Simulation summary

- GeS [R3m], biaxially strained by -1.5% in the (0001) plane: DFT (PBEsol) lattice parameter a 3.702 angstrom, mass per unit volume 4.598 g/cm3, mean nearest-neighbour (NN) spacing 2.542 angstrom, distance from sulfur to the closest atom in its first coordination shell 2.542 angstrom, strain along the (0001) plane normal 1.665 %; vs experimental value: unstrained GeS (amorphous): density 3.31 g/cm³
- NiAs-type TiS: DFT (PBE) volume 14.9 Å^3/atom; vs experimental value: volume 15.18 Å³/atom (diffraction)
- W2Mo2SeTe7 [Pm], under uniaxial strain of -1% in the [010] direction: rev-vdW-DF2 longest center-to-vertex distance in the Mo coordination polyhedron 2.748 angstrom, avg. transverse strain ε_T 0.190 %
- w-BN [P63mc]: GW (G0W0 from LDA) theoretical E_gap 7.02 eV; vs experimental value: BN (phase not stated): band gap 5.9 eV (298 K)
- MgZnO2 [P3m1]: DFT (PBE) theoretical smallest direct gap 1.754 eV; vs experimental value: MgZnO2 (alloy, P63mc): band gap 4.5 eV (film)
- CdZnS2 [P-4m2], under uniaxial strain of -4.5% in the [100] direction: r2SCAN meta-GGA energy difference ΔE with respect to the unstrained lattice 10.97 meV atom⁻¹, applied uniaxial stress (σ > 0 for tension) -3.459 GPa
- SnCdSSe [R3m]: DFT (PBEsol) ΔE_f -0.46 eV/atom
- Au3Cu [Pm-3m], +1% uniaxial strain along [001]: DFT (PBEsol) volume 15.7 Å^3/atom; vs experimental value: unstrained Au3Cu (Pm-3m): volume 15.76 Å³/atom (diffraction)
- Si2CGe [P3m1]: DFT (PBE) DOS within ~0.4 eV of E_F 0.179 states/eV per atom
- Zn4Te3S [P-43m]: DFT (PBEsol) m_e* 0.10 mₑ
- SrCu2Ga [R-3m], under uniaxial strain of +0.5% in the [0001] direction: PET-MAD-S 1.6 (machine-learned potential) energy difference ΔE with respect to the unstrained lattice 0.103 meV atom⁻¹, applied uniaxial stress (σ > 0 for tension) 0.317 GPa
- LiZnAlF6 [P312]: GW (G0W0 from PBEsol) theoretical E_gap 10.01 eV
- WFePtNi [P4mm]: PET-OMat-S (machine-learned potential) single-crystal elastic constant C44 132.3 GPa, Poisson's ratio (Hill) 0.306, longitudinal wave velocity of the polycrystalline aggregate 4.832 km s⁻¹, polycrystalline shear wave velocity 2.552 km s⁻¹, θ_D from the mean sound velocity 355.3 K
- AgCr2ReO8 [I-4]: PBE+U ΔE_f -1.62 eV/atom
- PbO, sheet: r2SCAN meta-GGA lowest zone-centre optic mode frequency (negative when imaginary) 85.21 cm-1
- InGaSe2 [P4/mmm]: MACE-MPA-0 (machine-learned potential) ΔE_f -0.42 eV/atom
- BaMgC2O6 [R-3m], biaxially strained by +2.25% in the (10-10) plane: r2SCAN meta-GGA (remark: doubtful) directionally averaged hole effective mass (harmonic mean) 1.901 mₑ
- Sr2TiMoO6 [P4/mmm]: r2SCAN meta-GGA theoretical E_gap 0.00 eV
- karrooite (MgTi2O5): rigid-ion Morse (force field) volume 11.7 Å^3/atom; vs experimental value: volume 11.37 Å³/atom (diffraction)
- CoBC [P-6m2], at 3 GPa: SCAN DOS within ~0.2 eV of E_F 0.327 states/eV per atom, mean Fermi velocity ⟨v_F⟩ 3.484 10⁵ m/s, spin polarisation in the vicinity of the Fermi level -73.80 %, largest atomic spin magnetic moment 1.755 μ_B
- Fe2RhCo [Cmmm]: DFT (PBEsol) DOS within ~0.2 eV of E_F 0.943 states/eV per atom, spin polarisation in the vicinity of the Fermi level -64.91 %, largest atomic spin magnetic moment 2.909 μ_B
- K2TiF6 [P-3m1]: HSEsol theoretical smallest direct gap 7.117 eV
- Al3P2As [Imm2]: GFN1-xTB (tight binding) lowest zone-centre optic mode frequency (negative when imaginary) 87.83 cm-1
- Mn2FeO6, two-dimensional structure: HSE06 hybrid DFT (remark: not the ground state) total magnetic moment per atom 0.89 μ_B/atom